Calculated properties

[HSE06] CuAu-type NbIr: cell volume per atom = 15.6 Å3/atom [lab value: volume 15.65 Å³/atom (diffraction)]
[r2SCAN] Cs2SnPbSb2 [Pm]: cell volume per atom = 42.6 Å3/atom
[r2SCAN] Mg₂Hf₂Zr [I4/mmm, #139]: cell volume per atom = 22.3 Å3/atom
[r2SCAN] TlInCd₂F₄Cl₂ [I4mm, #107], at 1 GPa: cell volume per atom = 20.7 Å3/atom